Simulation summary

phonons alone in PBEsol, at 300 K gives cubic Li₂PtGa intermetallic (F4̄3m) an electron mean free path λ (300 K) of 10.8 nm.

r²SCAN gives orthorhombic TlReO₄ (thallium rhenium oxide) (Pnma) a mass density of 6.91 g/cm^3, a ΔE vs. competing phases of 16 meV atom⁻¹ and an E_coh of 5.14 eV atom⁻¹. Experiment gives TlReO4 (phase not stated) a density of 6.89 g/cm³.

r²SCAN, from the optical spectrum gives tetragonal Mg₂NiPtSn₂ intermetallic (P4̄m2) a Drude plasma frequency of 6.47 eV.

r²SCAN predicts that triclinic YAl₂AsSe₆ (P1) has a high-frequency relative permittivity of 6.79.

optB86b-vdW gives cubic ScRhTe (scandium rhodium telluride) (F4̄3m) a mass density of 7.42 g/cm^3 and a ΔE vs. competing phases of -58 meV atom⁻¹.

r²SCAN+rVV10 predicts that LiPN2 (I-42d) has a mass density of 2.97 g/cm^3, a ΔE vs. competing phases of -216 meV atom⁻¹ and an E_coh of 4.70 eV atom⁻¹.

r²SCAN+rVV10 gives SrAgSb (P63/mmc) a net magnetic moment μ of 0.00 Bohr magnetons per atom.

r²SCAN predicts that Ti₂AlC MAX phase (P6₃/mmc) has a r.m.s. velocity on the Fermi surface of 5.18 10⁵ m/s and a middle plasma frequency divided by the lowest of 2.0.

r²SCAN gives SrSiF6 (R-3m) a high-frequency relative permittivity of 2.12, a frequency of the lowest Γ-point optical mode of -16 cm⁻¹ and a maximum zone-center phonon frequency with LO-TO splitting of 841 cm⁻¹.

HSE06 predicts that orthorhombic Au₂HgAs₂ (gold mercury arsenide) (Cmcm) has a theoretical bandgap of 0.60 eV.

r²SCAN, on the structure from r²SCAN predicts that monoclinic ScOF has an electronic contribution to the dielectric constant (r2SCAN) of 3.51.

PBEsol, at 300 K with vibrations gives trigonal Li₃TbBi₂ intermetallic (P3̄m1) a PBEsol volume at 300 K including vibrational effects of 22.48 Å^3/atom. As measured, it has a volume of 22.48 Å³/atom (200 K, diffraction).

r²SCAN+rVV10 predicts that monoclinic Sc₂(CN₂)₃ (C2/m) (remark: without LO-TO splitting) has an ω_max(Γ) of 2169 cm⁻¹.

HSE06 gives tetragonal PbAl₂S₄ (lead aluminum sulfide) (I422) a theoretical bandgap of 3.04 eV.

phonons alone in PBEsol, at 300 K predicts that tetragonal CaNi₂B₂N (I4/mmm) has an electron mean free path λ (300 K) of 4.9 nm.

DD-RSH-CAM with spin-orbit coupling gives tetragonal CsClF (I4/mmm) a theoretical difference between the lowest direct and fundamental band gaps (E_dir − E_g) in DD-RSH-CAM of 0.00 eV.